Computed values

CrSbO5 (C2/c); hybrid DFT (HSE06); electronic permittivity 4.08; refractive index 2.02; birefringence 0.176; reflectance below the gap 0.114; electronic polarisability 11.7 Å³ per formula unit
Mg2GeSiN4 (Pmn21); DFT (r2SCAN); electronic permittivity 4.40; ionic permittivity 4.06; refractive index 2.10; birefringence 0.101; reflectance below the gap 0.126; electronic polarisability 11.3 Å³ per formula unit
AgTi$_{4}$(PO$_{4}$)$_{6}$ (P$\bar{1}$, no. 2); hybrid DFT (HSE06); electronic permittivity 3.82; refractive index 1.95; birefringence 0.230; reflectance below the gap 0.104; electronic polarisability 52.0 Å³ per formula unit
BiF$_{3}$ (Pnma, no. 62); hybrid DFT (HSE06); electronic permittivity 3.28; refractive index 1.81; birefringence 0.065; reflectance below the gap 0.083; electronic polarisability 5.73 Å³ per formula unit [lab value: BiF3 (cubic, Fm-3m): refractive index = 1.74 (at 589 nm)]
Ba$_{2}$SrSnSe$_{4}$ (P2/m, no. 10); hybrid DFT (HSE06); electronic permittivity 6.28; refractive index 2.51; birefringence 0.094; reflectance below the gap 0.185; electronic polarisability 39.4 Å³ per formula unit
LiCdBO$_{3}$ (P$\bar{1}$, no. 2); hybrid DFT (HSE06); electronic permittivity 2.98; refractive index 1.73; birefringence 0.089; reflectance below the gap 0.071; electronic polarisability 6.25 Å³ per formula unit
Pb$_{4}$O$_{2}$(SO$_{4}$)(OH)$_{2}$ (P$\bar{1}$, no. 2); hybrid DFT (HSE06); electronic permittivity 3.89; refractive index 1.97; birefringence 0.122; reflectance below the gap 0.107; electronic polarisability 26.6 Å³ per formula unit [lab value: refractive index = 2.1 (powder)]
Tl$_{6}$Si$_{2}$O$_{7}$ (P$\bar{3}$, no. 147); DFT (r2SCAN); electronic permittivity 4.42; ionic permittivity 7.44; refractive index 2.10; birefringence 0.008; reflectance below the gap 0.126; electronic polarisability 41.3 Å³ per formula unit
CsVO(PO$_{4}$) (P2$_{1}$2$_{1}$2$_{1}$, no. 19); r²SCAN+U and HSE06; electronic permittivity 2.58; ionic permittivity 2.85; refractive index 1.61; birefringence 0.049; reflectance below the gap 0.054; electronic polarisability 11.4 Å³ per formula unit
KBrF$_{6}$ (R$\bar{3}$m, no. 166); hybrid DFT (HSE06); electronic permittivity 2.36; refractive index 1.54; birefringence 0.039; reflectance below the gap 0.045; electronic polarisability 9.02 Å³ per formula unit
YBiCu2O2S2 (P4mm, #99); DFT (r2SCAN); electronic permittivity 8.40; ionic permittivity 27.4; refractive index 2.90; birefringence 0.157; reflectance below the gap 0.237; electronic polarisability 21.2 Å³ per formula unit
Zn2AsPO7 (Cm); DFT (r2SCAN) (remark: has imaginary modes); electronic permittivity 3.23; refractive index 1.80; birefringence 0.033; reflectance below the gap 0.081; electronic polarisability 12.8 Å³ per formula unit; highest polar longitudinal frequency 1193 cm-1
cubic Na$_{3}$SbSe$_{4}$ (I$\bar{4}$3m, no. 217); r²SCAN and r²SCAN+rVV10; electronic permittivity 5.45; ionic permittivity 7.52; refractive index 2.33; birefringence 0.000; reflectance below the gap 0.160; electronic polarisability 29.2 Å³ per formula unit
RbPbPS$_{4}$ (P2$_{1}$2$_{1}$2$_{1}$, no. 19); r²SCAN and r²SCAN+rVV10; electronic permittivity 4.90; ionic permittivity 11.9; refractive index 2.21; birefringence 0.337; reflectance below the gap 0.143; electronic polarisability 25.0 Å³ per formula unit
Ba$_{3}$SiS$_{5}$ (Pnma, no. 62); r²SCAN and r²SCAN+rVV10; electronic permittivity 4.79; ionic permittivity 7.56; refractive index 2.19; birefringence 0.026; reflectance below the gap 0.139; electronic polarisability 32.2 Å³ per formula unit
Ca$_{2}$MgPN (P4/mmm, no. 123); hybrid DFT (HSE06); electronic permittivity 8.35; refractive index 2.89; birefringence 0.377; reflectance below the gap 0.236; electronic polarisability 15.8 Å³ per formula unit
Mg$_{2}$GeO$_{4}$ (Pnma, no. 62); hybrid DFT (HSE06); electronic permittivity 2.93; refractive index 1.71; birefringence 0.070; reflectance below the gap 0.069; electronic polarisability 7.11 Å³ per formula unit [lab value: refractive index = 1.698 (powder, at 589 nm, least principal value, grain immersion in white light)]
La$_{2}$MgNiO$_{6}$ (R$\bar{3}$, no. 148); r²SCAN+U; electronic permittivity 6.00; ionic permittivity 17.2; refractive index 2.45; birefringence 0.023; reflectance below the gap 0.177; electronic polarisability 17.0 Å³ per formula unit
MgMn$_{3}$O$_{7}$ (R$\bar{3}$, no. 148); r²SCAN+U and HSE06; electronic permittivity 5.25; ionic permittivity 6.78; refractive index 2.29; birefringence 0.792; reflectance below the gap 0.154; electronic polarisability 16.7 Å³ per formula unit
zincospiroffite (Zn$_{2}$Te$_{3}$O$_{8}$); hybrid DFT (HSE06); electronic permittivity 3.85; refractive index 1.96; birefringence 0.239; reflectance below the gap 0.105; electronic polarisability 22.4 Å³ per formula unit
Rb3VF6 (C2/m); r²SCAN+U and HSE06; electronic permittivity 2.06; ionic permittivity 4.10; refractive index 1.44; birefringence 0.003; reflectance below the gap 0.032; electronic polarisability 11.6 Å³ per formula unit
SrAl$_{4}$S$_{7}$ (Pmn2$_{1}$, no. 31); DFT (r2SCAN); electronic permittivity 4.36; ionic permittivity 6.33; refractive index 2.09; birefringence 0.019; reflectance below the gap 0.124; electronic polarisability 35.0 Å³ per formula unit
wolframite-type ScTaO4 (P2/c); hybrid DFT (HSE06); electronic permittivity 4.32; refractive index 2.08; birefringence 0.089; reflectance below the gap 0.123; electronic polarisability 8.76 Å³ per formula unit
Zn$_{2}$Fe$_{3}$RhO$_{8}$ (R$\bar{3}$m, no. 166); r²SCAN+U and HSE06; electronic permittivity 5.01; ionic permittivity 9.35; refractive index 2.24; birefringence 0.105; reflectance below the gap 0.146; electronic polarisability 20.7 Å³ per formula unit
La$_{2}$MgCrO$_{6}$ (C2/m, no. 12); hybrid DFT (HSE06); electronic permittivity 4.81; refractive index 2.19; birefringence 0.135; reflectance below the gap 0.140; electronic polarisability 15.7 Å³ per formula unit
Sr$_{3}$UO$_{6}$ (P2$_{1}$/c, no. 14); DFT (r2SCAN); electronic permittivity 3.74; ionic permittivity 11.3; refractive index 1.93; birefringence 0.032; reflectance below the gap 0.101; electronic polarisability 18.4 Å³ per formula unit
strontium vanadate fluorapatite (Sr$_{5}$V$_{3}$O$_{12}$F); hybrid DFT (HSE06); electronic permittivity 3.10; refractive index 1.76; birefringence 0.012; reflectance below the gap 0.076; electronic polarisability 31.7 Å³ per formula unit [lab value: refractive index = 1.8416 (at 589 nm, least principal value)]
Rb$_{2}$LiVCl$_{6}$ (C2/m, no. 12); r²SCAN+U and HSE06; electronic permittivity 2.90; ionic permittivity 5.59; refractive index 1.70; birefringence 0.011; reflectance below the gap 0.068; electronic polarisability 23.3 Å³ per formula unit
BaAu$_{2}$O$_{2}$ (I4$_{1}$/amd, no. 141); hybrid DFT (HSE06); electronic permittivity 5.42; refractive index 2.33; birefringence 0.014; reflectance below the gap 0.159; electronic polarisability 13.6 Å³ per formula unit
SrGaAsO (P6$_{3}$mc, no. 186); hybrid DFT (HSE06); electronic permittivity 6.72; refractive index 2.59; birefringence 0.628; reflectance below the gap 0.196; electronic polarisability 13.0 Å³ per formula unit
Ba2PbUO6 (Fm-3m); DFT (r2SCAN) (remark: has imaginary modes); electronic permittivity 5.31; refractive index 2.30; birefringence 0.000; reflectance below the gap 0.156; electronic polarisability 25.3 Å³ per formula unit; highest polar longitudinal frequency 647 cm-1
ZnSeO$_{3}$·H$_{2}$O (P2$_{1}$/c, no. 14); hybrid DFT (HSE06); electronic permittivity 3.03; refractive index 1.74; birefringence 0.140; reflectance below the gap 0.073; electronic polarisability 8.29 Å³ per formula unit